{"compound": "intermetallic MoPtNi₂", "space_group": "Pnma, #62", "system": "Al atom occupying a Pt lattice site (Al(Pt)), substituted fraction x = 1/8", "method": "PBEsol", "substitutional energy [eV]": 0.16}
{"compound": "2H-TaS2", "space_group": "P63/mmc", "system": "sheet, 3 layers", "experiment": "TaS2 (P63/mmc): work function 5.6 eV", "method": "r2SCAN", "electron work function [eV]": 6.08}